Benchmark for Ba2P7Cl (P21/m)

### Volume
| source | value | notes |
|---|---|---|
| r2SCAN+rVV10 | 25.23 Å³/atom | calculated |
| HSE06 hybrid DFT | 25.9 Å³/atom | calculated |
| r2SCAN meta-GGA | 25.9 Å³/atom | calculated |
| GGA-PBE | 26.22 Å³/atom | calculated |
| lab | 25.27 Å³/atom | diffraction |